First-principles data

We ran DFT-LDA on Hg4Se3Te (No. 156) (remark: without LO-TO splitting) and found that its maximum zone-center phonon frequency (no LO-TO splitting) is 182 cm-1.

When α-PbO (P4/nmm) (-0.5% biaxial strain in the (001) plane) is calculated with HSE06 hybrid DFT, the theoretical band gap is 1.96 eV. Experiment gives PbO (P4/nmm) a band gap of 1.94 eV (an indirect gap, at 300 K, by optical absorption, on a single crystal).

When intermetallic Mo3Sn (No. 194) is calculated with SevenNet-0 (machine-learned potential), the average volume per atom is 17.2 Å^3/atom.

We ran DFT (PBE) on TiSiO4 (titanium orthosilicate) (No. 5) (with the lattice vectors of SnSiO4) and found that its mean NN distance is 1.674 Å and its ⟨d⟩ from the Ti site to its 4 NNs is 1.813 Å.

When indium gallium phosphide (In2GaP3) (No. 119) ((001) biaxial strain, ε = -3%) is calculated with PBEsol+D3, the lowest Γ-point phonon frequency excluding acoustic modes (imaginary reported as negative) is 55.02 cm-1.

We ran DFT (PBE) on lithium tantalum oxide (Li5TaO5) (No. 12) (+1.5% uniaxial strain parallel to [100]) and found that its average volume per atom is 10.0 Å^3/atom.

We ran r2SCAN meta-GGA on LiTaO3 (R-3c) (at 16 GPa) and found that its theoretical direct gap Eg,dir is 4.021 eV. Measurements on LiTaO3 (R3c) at ambient pressure find a smallest direct gap of 4.9 eV (298 K).

We ran RPBE on PdPb2 (I4/mcm) (at 1.5 GPa) and found that its density of states N(E) averaged over approximately EF ± 0.2 eV is 0.480 states/eV per atom.

When yttrium gallium aluminum nitride (YGaAl2N4) (No. 12) is calculated with PET-OMAD-S (machine-learned potential) (remark: without LO-TO splitting), the maximum zone-center phonon frequency (no LO-TO splitting) is 698 cm-1.

We ran DFT (PBEsol) on strontium lanthanum copper oxide (SrLaCuO4) (No. 65) and found that its density of states N(E) averaged over approximately EF ± 0.4 eV is 0.255 states/eV per atom.

We ran optB88-vdW on Ti3HfCN3 (R3m) (+2% biaxial strain in the (0001) plane) and found that its density of states N(E) averaged over approximately EF ± 0.2 eV is 0.368 states/eV per atom, its E_strain is 13.62 meV per atom and its mean in-plane stress (negative in compression) is 10.45 GPa.

When thallium chromium sulfide (TlCrS2) (No. 160) is calculated with PW91, the average volume per atom is 22.3 Å^3/atom. Experimentally, TlCrS2 (R3m) has a volume of 19.80 Å³/atom (diffraction).

When intermetallic Nb2WMo2 (No. 166) (biaxially strained by -3% in the (0001) plane, cell otherwise fixed) is calculated with DFT (PBEsol), the density of states N(E) averaged over approximately EF ± 0.2 eV is 0.513 states/eV per atom and the mean in-plane stress (negative in compression) is -19.29 GPa.

We ran PW91 on intermetallic IrSn2 (No. 225) (at p = 3 GPa) (remark: without LO-TO splitting) and found that its maximum zone-center phonon frequency (no LO-TO splitting) is 150 cm-1.

We ran r2SCAN meta-GGA on GaBNP (P3m1) and found that its average volume per atom is 11.8 Å^3/atom.

We ran MACE-MPA-0 (machine-learned potential) on scandium strontium niobium oxide (ScSr2NbO6) (No. 123) (remark: without LO-TO splitting) and found that its maximum zone-center phonon frequency (no LO-TO splitting) is 759 cm-1.